First-principles data

Compound	Symmetry	System	Functional	Remark	Result	lab value
NiGe	C2/m	biaxially strained by +1% in the (001) plane	PBEsol	-	volume per atom 13 Å³ per atom	unstrained NiGe (Pnma): volume 13.40 Å³/atom (diffraction)
Pb3HgTe4	P4/mmm	at 8 GPa	PBEsol	-	optical reflectivity at a wavelength of 589 nm 69.17 %; imaginary refractive index (589 nm) 5.197; refractive index at 193 nm 1.348; imaginary refractive index (193 nm) 1.889	-
VSn2TaTe7Se	Pm	at 8 GPa	LDA	-	theoretical E_g 0.0 eV	-
Cs2MgPb	Cmcm	-	SOGGA	without LO-TO splitting	ω_max(Γ) 276 cm^-1	-
Zr4Cu3Ni5Sn4	P-43m	-	vdW-DF2	-	theoretical E_g 0.0 eV	-
SrAg2Si2	I4/mmm	biaxially strained by +2% in the (001) plane	r2SCAN+D3(BJ)	-	density of states within about 0.2 eV of the Fermi energy 0.310 states/eV per atom	-
Ru3Pt2Ag	Cm	+0.5% biaxial strain in the (001) plane	MS0	-	theoretical E_g 0.0 eV	-
AgNi8In3	R3m	at 2.5 GPa	r2SCAN	-	density of states within about 0.4 eV of the Fermi energy 1.016 states/eV per atom	-